[r²SCAN+rVV10] tetragonal BaSrHfS₄ (I4mm, no. 107): hole effective mass m_h* in the (001) plane = 1.5 m_0, effective hole mass along the crystallographic c axis = 0.52 m_0
[r²SCAN+rVV10] monoclinic C₆H₁₄ClNO₅ (P2₁, no. 4): average volume per atom = 8.3 Å³ per atom; vs experiment: volume 8.72 Å³/atom (295 K, diffraction)
[r2SCAN] tetragonal TiAuZn₆ (P4/mmm, no. 123): average volume per atom = 14.7 Å³ per atom
[r²SCAN+rVV10] monoclinic C₆H₈FeN₁₀O₂S₂ (C2/c, no. 15): V_zz at the Fe nucleus = -8.77 ×10²¹ V/m², EFG asymmetry (Fe) = 0.96, V_zz at the O nucleus = -15.5 ×10²¹ V/m², EFG asymmetry (O) = 0.61, magnitude of C_Q(O) = 9.62 MHz, highest NQR transition frequency for O = 2.71 MHz
[r2SCAN] Ca3Mg3In2Ga (P-62m): L* = 82, a* = 3, colour coordinate b* = -1, chroma C* = 3
[r2SCAN] hexagonal Ti₁₀Al₃Sb₃ (P6̄2m, no. 189): bulk modulus B = 120 GPa
[r2SCAN] cubic U₃Cu₃Sb₄ (I4̄3d, no. 220): magnitude of m_s(U) with SOC = 2.45 Bohr magnetons
[r2SCAN] orthorhombic Sr₂NiPtIn₄ (Amm2, no. 38): R(450 nm) = 53 %, R(550 nm) = 51 %, R(633 nm) = 50 %, R(650 nm) = 50 %
[r2SCAN] Sc2IrAgGa4 (Amm2): bulk resistivity times mean free path along the axis where the product is largest = 25.1 ×10⁻¹⁶ Ω m²
[r2SCAN] tetragonal MnRh₆Pd (P4/mmm, no. 123): Mn 3d orbital occupancy per atom = 5.5, E_F-referenced center of mass of the occupied Mn 3d partial DOS = -2.94 eV, Rh 4d orbital occupancy per atom = 8.2, E_F-referenced center of mass of the occupied Rh 4d partial DOS = -2.82 eV, Pd 4d orbital occupancy per atom = 9.1, E_F-referenced center of mass of the occupied Pd 4d partial DOS = -3.49 eV
[r2SCAN] monoclinic KSrPtO₃ (C2/m, no. 12): average Bader volume per K atom = 18.8 Å^3, average Bader volume per Sr atom = 16.3 Å^3, average Bader volume per Pt atom = 18.7 Å^3, average Bader volume per O atom = 14.3 Å^3
[r²SCAN+rVV10] monoclinic C₇H₆N₂S₂ (P2₁/c, no. 14): C 2p orbital occupancy per atom = 2.7, occupied C 2p band centre relative to the VBM = -5.22 eV, H 1s orbital occupancy per atom = 0.6, occupied H 1s band centre relative to the VBM = -6.46 eV, N 2p orbital occupancy per atom = 3.5, occupied N 2p band centre relative to the VBM = -6.10 eV
[r²SCAN+rVV10] La2Ni2I (P-6m2): Drude plasma frequency = 2.38 eV, RMS Fermi velocity = 2.54 ×10⁵ m/s, λ × ρ_0 = 23.0 ×10⁻¹⁶ Ω m², minimum plasma energy ħω_p = 1.45 eV, largest principal plasma frequency = 2.72 eV, electrical resistivity times electron mean free path (ρ·λ) for transport along the best axis = 17.7 ×10⁻¹⁶ Ω m²
[r2SCAN] tetragonal Ce₂SbO₂ (I4/mmm, no. 139), 121Sb Mössbauer resonance: Sb isomer shift δ (vs. InSb) = 0.43 mm/s, Sb Mössbauer quadrupole coupling constant e²qQ = 6.91 mm/s, V_zz at the Sb nucleus = -15.8 ×10²¹ V/m², EFG asymmetry (Sb) = 0.90
[r2SCAN] tetragonal Hf₄CoP (P4/mcc, no. 124): V_zz at the Hf nucleus = 8.11 ×10²¹ V/m², EFG asymmetry (Hf) = 0.29, magnitude of C_Q(Hf) = 661 MHz, highest NQR transition frequency for Hf = 140 MHz, V_zz at the Co nucleus = -0.88 ×10²¹ V/m², EFG asymmetry (Co) = 0.00
[HSE06] stannite-type CuZn₂GaSe₄: calculated band-gap energy = 1.80 eV